| Crystal | Space group | System | lab value | Functional | Average volume per atom [A^3/atom] |
|---|---|---|---|---|---|
| SnZr₃ | P6₃/mmc | - | SnZr3 (Pm-3n): volume 22.31 Å³/atom (diffraction) | DFT-PBEsol | 21.5 |
| Al₂GaBN₄ | I4̄2m | under biaxial strain of -2% in the (001) plane | - | DFT (r2SCAN) | 9.2 |
| BaSrTe2 | P4/mmm | +2% uniaxial strain along [001] | - | DFT (r2SCAN) | 41.7 |
| SnS₂ | Pnnm | - | - | MACE-MPA-0 (machine-learned potential) | 26.8 |
| Sn2HfGeN4 | Cm | - | - | PET-MAD-S 1.6+D3(BJ) (machine-learned potential) | 15.1 |
| ordered ZnSe₀.₅Te₀.₅ | P3m1 | - | - | DFT (LDA) | 24.6 |
| ordered HfTa₀.₅Nb₀.₅C₂ | P2/m | - | - | OFR2 | 11.7 |
| hexagonal Mn3Ge | P63/mmc | -1.5% uniaxial strain along [0001] | - | DFT (r2SCAN) | 14.0 |
| W₃Nb₃Ge₂Si | P6̄2m | - | - | DFT (r2SCAN) | 15.8 |
| InHfTi₂ | Cmmm | - | - | DFT (r2SCAN) | 19.4 |
| PbCd2STe2 | P3m1 | - | - | DFT (LDA) | 31.5 |
| InGeTe₂ | R3̄m | under biaxial strain of +3% in the (0001) plane | - | PET-OMAD-S (machine-learned potential) | 28.0 |
| ZrBaTe₃ | Cmmm | - | - | r²SCAN+D3(BJ) | 35.5 |
| Y₃N | R3̄c | - | - | PET-OMAD-S (machine-learned potential) | 22.5 |
| In₃HfN₄ | Pm3̄m | under biaxial strain of +0.8% in the (110) plane | - | DFT-PBEsol | 12.8 |
| anatase TiO2 | I41/amd | - | volume 11.36 Å³/atom (diffraction) | Buckingham (force field) | 11.3 |